Calculated properties

formula; space group; system; functional; remark; result; experimental value
orthorhombic ZrSi2C3; Imm2; -; DFT-PBEsol; -; "lowest optical phonon at the zone centre (negative if imaginary) 167.1 cm⁻¹; mean lattice thermal conductivity at 300 K 32.61 W/(m K); mean lattice thermal conductivity at 300 K with a single isotope of each element 34.82 W/(m K)"; -
orthorhombic yttrium zirconium scandium phosphide (Y2ZrScP2); Immm; -; r²SCAN+D3(BJ); -; formation energy -1.22 eV per atom; -
monoclinic Sr6As3P; Cm; -; PBEsol+D3; -; mean electron effective mass 0.43 electron masses; -
trigonal intermetallic Ni3Co2Cu; P-3m1; -; DFT-PBEsol; doubtful: the cell is unstable against strain in DFT; "elastic constant C11 334.2 GPa; elastic constant C12 201.2 GPa; elastic constant C13 110.9 GPa; elastic constant C33 425.7 GPa; elastic constant C44 25.38 GPa"; -
orthorhombic cadmium mercury zinc sulfide (Cd2HgZnS4); Pmm2; -; WC; -; volume 23.6 Å³ per atom; -
Gd2Ru3Pt; R-3m; -; DFT (r2SCAN); doubtful; formation energy -0.52 eV per atom; -
orthorhombic In5N2PAs2; Imm2; -; DFT (r2SCAN); -; formation energy -0.13 eV per atom; -
tetragonal CuAgHgSiTe4; I-4; -; PET-OMAD-S (machine-learned potential); -; "transverse speed of sound in a polycrystal 1.586 km/s; elastic Debye temperature 172.6 K"; -
rhombohedral Si4GeSn3; R3m; -1% biaxial strain in the (0001) plane; DFT (LDA); -; density of states within about 0.2 eV of the Fermi level 0.207 states/eV per atom; -
orthorhombic beryllium cadmium oxide (BeCdO2); Pmn21; -; M06-SX; -; theoretical band gap 2.95 eV; -
monoclinic BaNbP2O8; C2/m; +0.75% uniaxial strain along [100]; MACE-MPA-0 (machine-learned potential); -; volume 15.5 Å³ per atom; -
trigonal SnCSi; P-3m1; -; AM05; -; volume 17.3 Å³ per atom; -
tetragonal intermetallic Ti2V2Mn; I4/mmm; -; DFT (r2SCAN); -; density of states within about 0.4 eV of the Fermi level 1.161 states/eV per atom; -
ZnSnSSe; Cm; -; DFT (r2SCAN); -; "lowest optical phonon at the zone centre (negative if imaginary) 32.20 cm⁻¹; mean electronic relative permittivity 5.980; long-wavelength refractive index (mean over directions) 2.445"; -
L11 PtCu; R-3m; -; DFT (r2SCAN); -; "lattice constant a 2.716 Å; lattice constant c 12.79 Å; density 15.77 g/cm³; mean distance to the nearest neighbour 2.646 Å"; "a = 2.7, c = 12.9 Å (L1_1 (rhombohedral, ordered)); PtCu (hongshiite, R-3m): density 15.63 g/cm³"
rhombohedral lanthanum titanium oxide (La4Ti3O12); R-3; -1.2% biaxial strain in the (11-20) plane; r²SCAN+rVV10+SOC; -; volume 12.0 Å³ per atom; unstrained La4Ti3O12 (R-3): volume 12.33 Å³/atom (diffraction)
V2Ta; P-3m1; -; DFT-PBEsol; -; volume 14.6 Å³ per atom; V2Ta (Fd-3m): volume 15.29 Å³/atom (diffraction)
tetragonal lanthanum platinum germanide (LaPt2Ge2); I4/mmm; -; DFT-PBEsol; -; "density of states within about 0.2 eV of the Fermi level 0.633 states/eV per atom; Drude plasma energy (mean over directions) 4.789 eV; Drude plasma energy (in the basal plane) 4.422 eV; Drude plasma energy (along c) 5.450 eV; resistivity times mean free path, ρλ (mean over directions) 12.52 10⁻¹⁶ Ω m²; resistivity times mean free path, ρλ (in the basal plane) 13.93 10⁻¹⁶ Ω m²"; -
tetragonal gallium niobate; I-4; +2% uniaxial strain along [110]; GW (G0W0@HSE06); -; theoretical smallest direct gap 7.547 eV; -
monoclinic Sr2O5I; C2; -; DFT (r2SCAN); -; density of states within about 0.2 eV of the Fermi level 0.435 states/eV per atom; -
rhombohedral nickel rhodium fluoride (NiRhF6); R-3; -1.2% biaxial strain in the (0001) plane; sX-LDA; -; net magnetic moment 0.38 μB per atom; -
hexagonal intermetallic Nb4Li3; P6/mmm; -; hybrid DFT (HSE06); doubtful; density of states within about 0.2 eV of the Fermi level 0.794 states/eV per atom; -
tetragonal zinc lead phosphide (ZnPbP2); I-42d; -; PET-OMAD-S (machine-learned potential); without LO-TO splitting; highest zone-center phonon frequency 332 cm⁻¹; -
alpha′-Ag3In; Pm-3m; -; DFT (LDA); without LO-TO splitting; highest zone-center phonon frequency 165 cm⁻¹; -